Simulation summary

CsCl-type CdO, at a pressure of 12 GPa; DFT (PBEsol); V/N 11.3 Å³/atom [experiment: CdO (Fm-3m) at ambient pressure: volume 12.95 Å³/atom (diffraction)]
Cu3AgTiTe4 (space group I222), -1.6% biaxial strain in the (001) plane; DFT (r2SCAN); V/N 24.6 Å³/atom